Computed values

When ordered Ge0.75Si0.25O2 in No. 12 (+1% [001] uniaxial strain) is calculated with rigid-ion Morse (force field), the energy relative to the unstrained structure is 0.968 meV per atom and the uniaxial stress (+ tensile, − compressive) is 3.374 GPa. We ran PET-OMat-S (machine-learned potential) on CuAl5 in No. 167 and found that its V/N is 15.6 Å^3/atom. We ran PBE+D3 on LiBaCl3 in Pm-3m and found that its B_0 is 34 GPa. We ran MACE-MPA-0 (machine-learned potential) on WSiC2 in No. 160 and found that its lowest zone-centre optic mode frequency (negative when imaginary) is 151.5 cm^-1. We ran DFT-LDA on Ti3Al5 in No. 123 and found that its D(E) averaged from about 0.2 eV below to about 0.2 eV above E_F is 0.672 states/eV per atom. We ran rev-vdW-DF2 on tetragonal Bi2Pd and found that its D(E) averaged from about 0.2 eV below to about 0.2 eV above E_F is 0.413 states/eV per atom and its mean magnitude of the group velocity on the Fermi surface is 8.590 10⁵ m/s. When RuNiSi in No. 216 is calculated with DFT (PBE) (remark: doubtful: the cell is unstable against strain in DFT), the c11 is 198.7 GPa, the c12 is 187.3 GPa and the c44 is -5.16 GPa. We ran rev-vdW-DF2 on manganese thiophosphate in No. 12 (shear strain of +5.4% between the [010] and [100] directions) and found that its mean NN distance is 2.141 Å, its d_min(Mn–first shell) is 2.539 Å and its longest Mn–neighbour distance in the first coordination sphere is 2.608 Å. We ran MS2 on ScHf2Nb in No. 25 (ε_biax = -1% in the (001) plane) and found that its D(E) averaged from about 0.2 eV below to about 0.2 eV above E_F is 0.877 states/eV per atom, its mean magnitude of the group velocity on the Fermi surface is 3.062 10⁵ m/s, its energy relative to the unstrained structure is 2.740 meV per atom and its mean in-plane stress σ_∥ (positive = tensile) is -1.897 GPa. When ordered Sn0.5Ge0.25Si0.25 in No. 115 is calculated with PET-OMat-S (machine-learned potential), the B_0 is 48 GPa. When a sheet of Fe2SbPSe6 (+6% biaxial strain in its plane) is calculated with DFT (PBEsol), the total magnetic moment per atom is 0.20 Bohr magnetons per atom. We ran DFT (PBEsol) on Cu2FeSiTe4 in No. 42 (ε_biax = -1.6% in the (001) plane) and found that its V/N is 25.0 Å^3/atom. When lead(II) zirconate in No. 38 (ε_biax = -1% in the (001) plane) is calculated with PET-MAD-S 1.6 (machine-learned potential), the V/N is 14.5 Å^3/atom. As measured, unstrained PbZrO3 (Amm2) has a volume of 14.36 Å³/atom (diffraction). When BaAlGe in No. 187 (ε_biax = +0.75% in the (0001) plane) is calculated with PET-OMAD-S (machine-learned potential), the lowest zone-centre optic mode frequency (negative when imaginary) is 42.32 cm^-1. When ordered W0.5Mo0.5S2 in No. 51 is calculated with MACE-MPA-0+D3(BJ) (machine-learned potential), the V/N is 18.0 Å^3/atom. When Cd6Hg2MgZnTe10 in Pm (+1% biaxial strain in the (001) plane) is calculated with PBE+D4, the calculated smallest valence-to-conduction band gap at the same k-point is 0.222 eV. When Na2MgNiF7 in Imma is calculated with r2SCAN meta-GGA, the maximum atom-resolved spin moment is 1.000 μB. When PVO4 in No. 65 (ε_biax = -1.2% in the (001) plane) is calculated with DFT (PBEsol), the longest O–neighbour distance in the first coordination sphere is 1.757 Å and the ε_⊥ (normal to the (001) plane) is 0.901 %. We ran revPBE on common salt (+2% [001] uniaxial strain) and found that its calculated smallest valence-to-conduction band gap at the same k-point is 5.039 eV. Experimentally, unstrained NaCl (Fm-3m) has a band gap of 8.5 eV. We ran PET-OMat-S (machine-learned potential) on VNbO4 in No. 65 (ε_biax = +1% in the (100) plane) and found that its V/N is 11.8 Å^3/atom. We ran DFT (PBE) on Pt2Si in I4/mmm (remark: without LO-TO splitting) and found that its ω_max(Γ) is 319 cm^-1. When InB2Sb3 in P3m1 is calculated with PET-OMAD-S (machine-learned potential), the lowest zone-centre optic mode frequency (negative when imaginary) is 35.42 cm^-1. When TiSSe in P3m1 is calculated with PBE+D3(BJ), the density is 4.542 g/cm^3, the mean NN distance is 2.449 Å, the unit cell dimension a is 3.418 Å, the cell length c is 5.743 Å and the ⟨d_NN⟩ (Ti site, 6-fold coordination) is 2.476 Å. We ran DFT (PBEsol) on Hg2SeTe in P3m1 (-1.2% uniaxial strain along [11-20]) and found that its unit cell dimension a is 4.485 Å, its cell length c is 7.354 Å, its density is 7.951 g/cm^3, its mean NN distance is 2.697 Å, its d_min(Te–first shell) is 2.789 Å and its longest Te–neighbour distance in the first coordination sphere is 2.830 Å.